First-principles data

| crystal | symmetry | case | theory | remark | volume [Å³ per atom] | measured |
|---|---|---|---|---|---|---|
| ScZnGaO4 | R3m, rhombohedral | biaxially strained by +2.4% in the (0001) plane | DFT (r2SCAN) | - | 11.6 | - |
| YCo2NiGa4 | R-3m, rhombohedral | [0001] axis strained uniaxially by -1.5% | HISS | - | 14.5 | - |
| Mg3SnSe2Te2 | R3m, rhombohedral | biaxially strained by +2.4% in the (11-20) plane | DFT (r2SCAN) | - | 25.8 | - |
| Cr2B3 | Cmcm, orthorhombic | [010] axis strained uniaxially by -1% | DFT-PBEsol | - | 7.6 | unstrained Cr2B3 (Cmcm): volume = 8.10 Å³/atom (diffraction) |
| Bi3SbO2S4 | Cm | at 6 GPa | SevenNet-l3i5 (machine-learned potential) | - | 20.0 | - |
| PtAu4Cu3 | Pmmm, orthorhombic | - | DFT-PBEsol | - | 14.7 | - |
| VCo | Pm-3m | +1.5% uniaxial strain along [111] | DFT (r2SCAN) | - | 12.1 | - |
| Zr2TiWN4 | C2/m | -1% biaxial strain in the (100) plane | PET-OMat-S (machine-learned potential) | - | 10.9 | - |
| La2Au6Zn | P-3m1 | - | vdW-DF3-opt2 | - | 21.4 | - |
| Gd2CuO4 | I4/mmm | -0.8% uniaxial strain along [100] | MACE-MPA-0 (machine-learned potential) | - | 13.0 | unstrained Gd2CuO4 (I4/mmm): volume = 12.75 Å³/atom (diffraction) |
| Y2Pt6Al | C2/m, monoclinic | biaxially strained by +0.75% in the (001) plane | DFT-PBEsol | - | 17.7 | - |
| Sn3SiS4Se4 | P2/m, monoclinic | - | HSE06+D3 | - | 24.1 | - |
| BaCoZnAl | R3m, rhombohedral | - | DFT (r2SCAN) | - | 22.8 | - |
| W3Se4STe | Cm, monoclinic | external pressure of 4 GPa | r²SCAN+D3(BJ) | - | 19.6 | - |
| MnFe8Pd2Ni | Pmm2, orthorhombic | [001] axis strained uniaxially by +2.4% | DFT-PBEsol | doubtful | 11.7 | - |
| Fe3GaN | Cmcm, orthorhombic | - | PET-OMat-S (machine-learned potential) | - | 10.7 | - |
| UCoP2 | P4/nmm, tetragonal | [001] axis strained uniaxially by +1% | PET-OMat-S (machine-learned potential) | - | 15.7 | - |
| ZrCuAl | Imma, orthorhombic | [010] axis strained uniaxially by -1.5% | PET-OMAD-S (machine-learned potential) | - | 15.7 | - |
| Ti3B2O | Immm, orthorhombic | - | DFT (r2SCAN) | - | 10.8 | - |
| Sc2MnAg | P4/mmm, tetragonal | - | SevenNet-0 (machine-learned potential) | - | 18.9 | - |
| Zr2Co3Ni | R-3m, rhombohedral | biaxially strained by +0.75% in the (10-10) plane | hybrid DFT (HSE06) | - | 13.4 | - |
| FrKLaAgCl6 | F-43m | - | hybrid DFT (HSE06) | - | 33.5 | - |
| Cs2SnCl3Br | I4mm, tetragonal | - | DFT (r2SCAN) | - | 39.1 | - |
| C30H18 | C2/c, monoclinic | external pressure of 4 GPa | r²SCAN+D3(BJ) | - | 8.5 | C30H18 (C2/c) at ambient pressure: volume = 10.65 Å³/atom (296 K, diffraction) |
| Ir2Rh4Al3Ga3 | Pmmm, orthorhombic | - | HSE12 | - | 13.3 | - |
| BiSe2 | C2/m, monoclinic | [010] axis strained uniaxially by -3.6% | r²SCAN+D3(BJ) | - | 27.3 | - |
| Sr2MgPd4Sb3 | P-4m2, tetragonal | biaxially strained by +3.6% in the (100) plane | DFT (r2SCAN) | - | 23.8 | - |
| C3Si | Pmma, orthorhombic | biaxially strained by +1.5% in the (001) plane | hybrid DFT (HSE06) | - | 8.1 | - |
| MnRh3Ga2 | P-3m1, trigonal | parallel spins | rev-vdW-DF2 | - | 13.7 | - |
| B7N2P2As3 | Cm | - | GFN1-xTB (tight binding) | - | 10.6 | - |
| Pt2Si | I4/mmm, tetragonal | [110] axis strained uniaxially by -2% | DFT (r2SCAN) | - | 15.3 | unstrained Pt2Si (I4/mmm): volume = 15.49 Å³/atom (diffraction) |
| PtZrSe3Te | Pm, monoclinic | - | r²SCAN+rVV10 | - | 24.4 | - |